Computed values

[LDA] CaP6 [Pm-3m] (remark: doubtful: it includes the strain energy of another functional's geometry): E_f = 0.63 eV/atom
[GW (G₀W₀@PBE)] rock-salt magnesium selenide [Fm-3m], +5.4% shear strain between [110] and [001]: computed lowest direct bandgap = 3.569 eV [experiment: unstrained MgSe (zinc blende, F-43m): band gap = 4.05 eV (300 K)]
[PBEsol] gamma titanium aluminide: resistivity–mean free path product in the basal plane = 8.034 10⁻¹⁶ Ω m², product of resistivity and electron mean free path along the c direction = 10.34 10⁻¹⁶ Ω m²
[r2SCAN] Hf2Ge [I4/mcm], +1.5% biaxial strain in the (001) plane, other dimensions held: electronic density of states near the Fermi level (within about 0.2 eV) = 0.362 states/eV per atom, strain-induced change in total energy = 9.149 meV/atom, average in-plane normal stress (+ tensile, − compressive) = 4.812 GPa
[PBEsol] magnesium sulphide (MgS) [P6_3mc]: mean atomic volume = 22.5 A^3/atom [experiment: MgS (Fm-3m): volume = 17.61 Å³/atom (diffraction)]
[PBEsol] ordered Sc0.25Ga0.25Al0.5N [R3m]: electron effective mass m* = 0.53 mₑ
[MACE-MPA-0 (machine-learned potential)] ZnOsO4 [P2/c]: mean atomic volume = 11.3 A^3/atom
[PBEsol] WHfN2 [P-6m2]: mean atomic volume = 10.8 A^3/atom